Calculated properties

PBE predicts that a 2D sheet of WReS4 (space group Pm, no. 6) (1 ML) has a work function φ of 4.37 eV.
LDA predicts that the TiYGe(100) surface (space group P4/nmm, no. 129) (thickness t = 10.0 Å) has a work function φ of 3.70 eV.
WC gives the (11-20) surface of SiC2 (space group P-3m1) (7.3 Å film) a work function φ of 4.75 eV.
PW91 predicts that the (11-20) surface of FeCoNi (space group P3m1) (3.8 Å film) has a work function φ of 3.97 eV.
rev-vdW-DF2 predicts that a 2D sheet of Cr2SbBr2I (space group Pmm2, no. 25) (1 ML) (remark: doubtful) has a work function φ of 5.38 eV.
PBE gives the (110) surface of TiNbGe4 (space group F222) (4.3 Å film) a work function φ of 4.48 eV.
PBE gives the Ta3Ge5Si(001) surface (space group C2, no. 5) (thickness t = 13.5 Å) a work function φ of 4.46 eV.
r2SCAN predicts that the (010) surface of Ti6CN5 (space group C2/m) (9.0 Å film) has a work function φ of 3.00 eV.
LDA gives the PtCo(11-20) surface (space group R-3m, no. 166) (thickness t = 5.3 Å) a work function φ of 5.26 eV.
PBEsol gives the LiHg3(0001) surface (space group P6_3/mmc, no. 194) (thickness t = 12.0 Å) a work function φ of 3.96 eV.
PBE gives a (001) surface slab of FeSb2 (thickness: approx. 8 Å) a work function φ of 4.29 eV.
PBEsol predicts that the PdTiSi2(010) surface (space group P2_1/m, no. 11) (thickness t = 7.0 Å) has a work function φ of 4.54 eV.
PBE gives a (111) surface slab of ordered Mg0.25Cd0.75 (thickness: approx. 10 Å) a work function φ of 3.92 eV.
PBE gives the NiPdCo2(110) surface (space group Pmmm, no. 47) (thickness t = 8.3 Å) a work function φ of 4.87 eV.
PBEsol predicts that a neutral selenium vacancy defect (Vac_Se) (site 2 of 2) in a sheet of Hf3S4Se2 (periodic cell with 27 atoms) has a work function φ of 4.82 eV.
Experiment gives the (0001) surface of Ru (P63/mmc) a work function of 5.4 eV ((0001) face). MS2 gives the hcp Ru(0001) surface (space group P6_3/mmc, no. 194) (thickness t = 8.5 Å) a work function φ of 5.05 eV.
Experiment gives the (110) surface of Ta (Im-3m) a work function of 4.8 eV (single crystal, (110) face, linear temperature fit extrapolated to 0 K, thermionic emission). r2SCAN+rVV10 gives the (110) surface of Ta (space group Im-3m) (9.3 Å film) a work function φ of 5.01 eV.
LDA gives the Au2Mn(001) surface (space group I4/mmm, no. 139) (thickness t = 13.0 Å) a work function φ of 4.85 eV.
PBE gives the MoHfSi(010) surface (space group Pnma, no. 62) (thickness t = 3.5 Å) a work function φ of 3.55 eV.
PBEsol predicts that the WNbO4(010) surface (space group Cmmm, no. 65) (thickness t = 14.1 Å) has a work function φ of 4.95 eV.
PBEsol gives the Pb2CGe(11-20) surface (space group R3m, no. 160) (thickness t = 6.6 Å) a work function φ of 4.11 eV.
revPBE gives a (001) surface slab of NiSi (thickness ~11 Å, Pd replacing the outermost Ni atoms) a work function φ of 4.42 eV.
Measurements on TiN (Fm-3m) find a work function of 3.74 eV. PBE+rVV10L gives the rocksalt TiN(001) surface (thickness t = 12.8 Å) a work function φ of 3.02 eV.
In experiments on Pt2Si (I4/mmm), the work function is 5.6 eV (approximate mid-value of reported values). PBE predicts that the tetragonal Pt2Si(100) surface (thickness t = 7.9 Å) has a work function φ of 5.24 eV.
PBEsol+D3(BJ) predicts that the (110) surface plane of β-brass (ZnCu) (thickness t = 14.7 Å) has a work function φ of 4.73 eV.
PBE predicts that the CuAl(110) surface (space group P4/mmm, no. 123) (thickness t = 7.9 Å) has a work function φ of 4.43 eV.
PBEsol gives the CuNiSe2S2(110) surface (space group P2/m, no. 10) (thickness t = 11.6 Å) a work function φ of 5.01 eV.
Experimentally, Pd (Fm-3m) has a work function of 5.22 eV (polycrystal, photoelectric effect). r2SCAN gives the hexagonal close-packed Pd(0001) surface (thickness t = 9.1 Å) a work function φ of 5.27 eV.
LDA predicts that the (100) surface of Mo2CSi (space group Pmn21) (7.5 Å film) has a work function φ of 4.78 eV.
PBEsol predicts that the OsSe2(010) surface (space group Pnnm, no. 58) (thickness t = 14.9 Å) has a work function φ of 4.95 eV.
PBE+D3(BJ) gives a 2D sheet of NbSTe (space group R3m, no. 160) (2-layer) (remark: doubtful) a work function φ of 4.90 eV.
In the lab, Ag (Fm-3m) shows a work function of 4.74 eV. LDA gives the 4H-Ag(0001) surface (thickness t = 11.7 Å) a work function φ of 4.96 eV.